DFT results

| crystal | space group | case | functional | result | measured |
|---|---|---|---|---|---|
| Ti4AlGeN2 | No. 187 | - | DFT (r2SCAN) | unit-cell parameter a 2.995 Å; c-axis lattice parameter 13.27 Å; crystallographic density Dx 5.142 g cm⁻³; nearest-neighbor distance averaged over all atoms 2.252 Å; shortest interatomic distance d_min 2.077 Å | - |
| SrAs | No. 71 | - | DFT (r2SCAN) | unit-cell parameter a 4.655 Å; unit cell dimension b 6.803 Å; c-axis lattice parameter 8.279 Å; crystallographic density Dx 4.118 g cm⁻³; nearest-neighbor distance averaged over all atoms 2.821 Å; shortest interatomic distance d_min 2.491 Å | - |
| AlBNP | No. 160 | Cd_Al defect, 1 in every 13 substituted | r2SCAN+D3(BJ) | unit-cell parameter a 3.161 Å; c-axis lattice parameter 15.98 Å; avg. dopant–NN distance (3 neighbors) 2.198 Å; ΔV_atom/V_atom 1.418 % | - |
| SrIrZn2 | No. 194 | - | DFT (r2SCAN) | unit-cell parameter a 4.305 Å; c-axis lattice parameter 10.73 Å; crystallographic density Dx 7.916 g cm⁻³; nearest-neighbor distance averaged over all atoms 2.697 Å; shortest interatomic distance d_min 2.535 Å | - |
| ordered In0.25Al0.75As | No. 115 | Ge_As defect (site 1 of 5), 3.12% Ge substitution | DFT (r2SCAN) | unit-cell parameter a 4.076 Å; c-axis lattice parameter 23.30 Å; avg. dopant–NN distance (4 neighbors) 2.598 Å; ΔV_atom/V_atom 0.044 % | - |
| ordered Mg0.5Zn1.5LaAl2 | No. 115 | - | DFT (r2SCAN) | unit-cell parameter a 4.342 Å; c-axis lattice parameter 11.03 Å | - |
| HfGeO4 | I41/a | - | hybrid DFT (HSE06) | unit-cell parameter a 4.852 Å; c-axis lattice parameter 10.51 Å | a = 4.85, c = 10.5 Å (scheelite) |
| HfPtAl | P-62c | Sc substituting for Hf, 1 in 12 | DFT (r2SCAN) | unit-cell parameter a 7.102 Å; c-axis lattice parameter 7.161 Å; avg. dopant–NN distance (11 neighbors) 2.960 Å; ΔV_atom/V_atom 0.094 % | - |
| B2 PdCu | No. 221 | Pt_Cu defect, 3.12% Pt substitution | DFT (r2SCAN) | unit-cell parameter a 2.985 Å; avg. dopant–NN distance (8 neighbors) 2.649 Å; ΔV_atom/V_atom 0.605 % | - |
| RbCrSnSe4 | No. 6 | In_Sn defect, 1 in every 4 substituted | DFT (r2SCAN) | unit-cell parameter a 6.541 Å; unit cell dimension b 3.821 Å; c-axis lattice parameter 8.580 Å; avg. dopant–NN distance (6 neighbors) 2.744 Å; ΔV_atom/V_atom -0.247 % | - |
| ordered Cd0.4Hg0.4Zn0.2S | No. 22 | Li_Hg defect, 1 in every 6 substituted | DFT (r2SCAN) | unit-cell parameter a 5.719 Å; unit cell dimension b 5.704 Å; c-axis lattice parameter 29.30 Å; avg. dopant–NN distance (4 neighbors) 2.424 Å; ΔV_atom/V_atom -1.859 % | - |
| AlNbO4 | No. 109 | Hg_Al defect, 1 in every 6 substituted | DFT (r2SCAN) | unit-cell parameter a 6.546 Å; c-axis lattice parameter 6.027 Å; ΔV_atom/V_atom 4.326 % | - |
| Rb2LiCdF6 | Fm-3m | - | DFT (r2SCAN) | unit-cell parameter a 8.395 Å | - |
| full-Heusler TaRu2Al | - | - | DFT-PBEsol | unit-cell parameter a 6.123 Å; crystallographic density Dx 11.86 g cm⁻³; nearest-neighbor distance averaged over all atoms 2.651 Å; mean interatomic distance between ruthenium and its 8 nearest neighbouring atoms 2.651 Å | a = 6.13 Å (powder X-ray diffraction) |
| HgO | No. 154 | As_O defect, 1 in every 12 substituted | r2SCAN+D3(BJ) | unit-cell parameter a 3.628 Å; c-axis lattice parameter 8.836 Å; avg. dopant–NN distance (2 neighbors) 2.429 Å; ΔV_atom/V_atom 5.719 % | - |
| YSc2N3 | Cmcm | - | DFT (r2SCAN) | unit-cell parameter a 11.45 Å; unit cell dimension b 6.577 Å; c-axis lattice parameter 4.665 Å | - |
| Ru3Sn7 | No. 229 | Sb_Sn defect (4-fold site), 1 in every 28 substituted | DFT (r2SCAN) | unit-cell parameter a 9.399 Å; avg. dopant–NN distance (4 neighbors) 2.730 Å; ΔV_atom/V_atom -0.193 % | - |
| GaAl4BN6 | No. 143 | C_N defect (site 1 of 4), 1 in every 18 substituted | DFT (r2SCAN) | unit-cell parameter a 5.258 Å; c-axis lattice parameter 4.912 Å; ⟨dNN⟩ at the dopant site 1.603 Å; ΔV_atom/V_atom 1.092 % | - |
| ordered SrZn2In0.5Al1.5 | No. 115 | - | DFT (r2SCAN) | unit-cell parameter a 4.375 Å; c-axis lattice parameter 11.19 Å | - |
| Rb2Cu2TiS4 | No. 132 | Hf_Ti defect, 1 in every 4 substituted | DFT (r2SCAN) | unit-cell parameter a 5.620 Å; c-axis lattice parameter 13.32 Å; avg. dopant–NN distance (4 neighbors) 2.375 Å; ΔV_atom/V_atom 1.290 % | - |
| Mo2Ru3Co2 | No. 156 | Ti_Mo defect (site 1 of 4), 25% Ti substitution | DFT-PBEsol | unit-cell parameter a 2.698 Å; c-axis lattice parameter 29.32 Å; avg. dopant–NN distance (12 neighbors) 2.670 Å; ΔV_atom/V_atom -0.020 % | - |
| ordered Ta1.5Nb0.5VC3 | No. 156 | W_V defect (site 2 of 2), 1 in every 8 substituted | DFT (r2SCAN) | unit-cell parameter a 3.108 Å; c-axis lattice parameter 15.08 Å; avg. dopant–NN distance (6 neighbors) 2.164 Å; ΔV_atom/V_atom 0.604 % | - |
| In2SSe2 | No. 109 | Ti_In defect, 1 in every 12 substituted | DFT (r2SCAN) | unit-cell parameter a 7.479 Å; c-axis lattice parameter 12.07 Å; avg. dopant–NN distance (4 neighbors) 2.465 Å; ΔV_atom/V_atom -0.772 % | - |
| AlF3 | No. 221 | - | hybrid DFT (HSE06) | unit-cell parameter a 3.601 Å | - |
| AgGa2Al5 | No. 12 | Zn_Ag defect, 1 in every 4 substituted | DFT (r2SCAN) | unit-cell parameter a 7.929 Å; unit cell dimension b 8.130 Å; c-axis lattice parameter 5.631 Å; avg. dopant–NN distance (12 neighbors) 2.824 Å; ΔV_atom/V_atom -0.547 % | - |
| BaSnO3 | No. 74 | In_Sn defect, 1 in every 6 substituted | DFT-PBEsol | unit-cell parameter a 5.863 Å; unit cell dimension b 8.284 Å; c-axis lattice parameter 5.859 Å; avg. dopant–NN distance (6 neighbors) 2.135 Å; ΔV_atom/V_atom 1.546 % | - |
| Ta4W3 | No. 166 | Hf_Ta defect (next to 4 Ta and 4 W), 1 in every 16 substituted | DFT (r2SCAN) | unit-cell parameter a 4.583 Å; c-axis lattice parameter 19.65 Å; avg. dopant–NN distance (8 neighbors) 2.844 Å; ΔV_atom/V_atom 0.624 % | - |
| RhPtNiGa | No. 216 | - | DFT (r2SCAN) | unit-cell parameter a 5.976 Å | - |
| FeGe3 | No. 2 | - | DFT (r2SCAN) | unit-cell parameter a 4.619 Å; unit cell dimension b 4.678 Å; c-axis lattice parameter 6.359 Å | - |
| TiPd2 | No. 139 | Ir_Pd defect, 1 in every 18 substituted | DFT (r2SCAN) | unit-cell parameter a 3.231 Å; c-axis lattice parameter 8.761 Å; avg. dopant–NN distance (14 neighbors) 2.909 Å; ΔV_atom/V_atom 0.122 % | - |
| Rb2Ag4S3 | No. 12 | - | DFT (r2SCAN) | unit-cell parameter a 18.09 Å; unit cell dimension b 4.298 Å; c-axis lattice parameter 11.86 Å | a = 17.88, b = 4.331, c = 11.849 Å (powder, Guinier X-ray diffraction, on the paper's own axes) |
| Ti3NbC2N2 | No. 6 | - | DFT (r2SCAN) | unit-cell parameter a 6.121 Å; unit cell dimension b 4.322 Å; c-axis lattice parameter 6.851 Å | - |